## ordered MoS0.25Se1.25Te0.5 (Pm, #6)
HSE06 hybrid DFT results
theoretical minimum vertical band gap: 1.484 eV

## CoC2N2S2, isolated sheet, +3% biaxial strain in its plane
rSCAN results
largest local magnetic moment (spin contribution): 0.861 μ_B

## NbMoS3Se (P3m1, #156)
MACE-MPA-0 (machine-learned potential) results
remark: doubtful: it includes the strain energy of another functional's geometry
formation energy: -0.85 eV/atom

## ordered Ga0.5Al0.5P (R3m, #160)
DFT (PBE) results
formation energy: -0.53 eV/atom

## Ag2CuBi (P3m1)
MACE-MPA-0 (machine-learned potential) results
bulk modulus K: 61 GPa

## indium nitride, -0.75% biaxial strain in the (0001) plane
LAK results
V/N: 16.1 Å³/atom
experiment: unstrained InN (P63mc): volume = 15.39 Å³/atom (diffraction)

## Au4InSn (C2)
r2SCAN+rVV10 results
N(E) within ~0.2 eV of E_F: 0.286 states/eV per atom

## Si4C3Ge (P3m1, #156)
rev-vdW-DF2 results
a-axis length: 3.044 angstrom
unit-cell parameter c: 13.27 angstrom
mass density: 3.446 g/cm³
⟨d_NN⟩: 1.956 angstrom